formula	space group	case	method	calculated direct gap E$_{g}$,dir [eV]	experimental value
Al$_{7}$As$_{4}$Sb$_{3}$	R3m	-	HSE06 hybrid DFT	1.229	-
AuGaI$_{4}$	I$\bar{4}$	same cell size and shape as AgGaI$_{4}$	HSE06 hybrid DFT	2.920	-
Sc$_{2}$O$_{2}$S	P$\bar{3}$m1	uniaxially strained by -4.5% along [0001], zero transverse strain	GW (G₀W₀@PBEsol)	4.402	-
InS	R$\bar{3}$m	+3% [11$\bar{2}$0]/[0001] shear strain	r2SCANh	1.802	unstrained InS (Pnnm): smallest direct gap 2.44 eV (single crystal, 300 K, optical measurements)